DFT results

beta-SrCN2 in R-3m by DFT (PBEsol) → atomic volume 16.9 Å3/atom; vs experimental value: volume = 17.12 Å³/atom (293 K, diffraction)
tetragonal InHf8 in #139 by MACE-MPA-0 (machine-learned potential) → elastic constant C44 68.67 GPa, highest phonon frequency at q = 0 for the cell used in the calculation 124.9 1/cm, Hill-averaged Poisson ratio 0.336, polycrystalline longitudinal sound velocity 3.618 km s⁻¹, polycrystalline transverse sound velocity 1.798 km s⁻¹, θD from the mean sound velocity 213.9 K